Measurements on PrPO4 (P21/c) find a formation enthalpy of -1983 kJ/mol (powder, 298 K, oxide melt solution calorimetry). Calculations on PrPO4 (P21/c) with r2SCAN+rVV10 yield a ΔE_f of -3.3 eV per atom.
Calculations on Cr23C6-type Fe₂₃B₆ with r2SCAN yield a ΔE_f of -0.1 eV per atom.